At the HSE06 + spin-orbit coupling level, free holes in O8 Pt1 S2 [No. 12] (remark: The holes are so heavy that they may hop rather than move in bands, which the calculation assumes) shows an absolute Seebeck coefficient S(T = 900 K) at doping level N = 1e+18 cm⁻³ of 821 μV/K, an absolute Seebeck coefficient S(T = 900 K) at doping level N = 1e+19 cm⁻³ of 623 μV/K, an absolute Seebeck coefficient S(T = 900 K) at doping level N = 1e+20 cm⁻³ of 424 μV/K and an absolute Seebeck coefficient S(T = 900 K) at doping level N = 1e+21 cm⁻³ of 221 μV/K. At the PBEsol+U level, wolframite-type NiMoO₄ (remark: without LO-TO splitting) shows a highest Γ-point phonon frequency of 858 cm^-1. Experiment gives NiMoO4 (P2/c) a highest zone-centre phonon of 852 cm⁻¹ (polycrystal, 295 K, Raman spectroscopy). At the r²SCAN and HSE06 level, Ag1 O8 P2 Sr2 [No. 12] shows a frequency of the most intense IR-active phonon of 920 cm^-1, a band strength A of the most intense IR absorption of 2889 km/mol, a total IR intensity of 8090 km/mol and a highest longitudinal-optic (LO) polar mode frequency of 1141 cm^-1. According to r²SCAN+rVV10, Au1 P1 Sr2 [No. 11] (T = 600 K) has a phonon thermal conductivity in the a direction inside one 100 nm grain of 0.78 W m-1 K-1, an intragrain lattice thermal conductivity along b for a grain size of 100 nm of 0.82 W m-1 K-1 and a c-axis κ_ph within one 100 nm crystallite of 0.82 W m-1 K-1.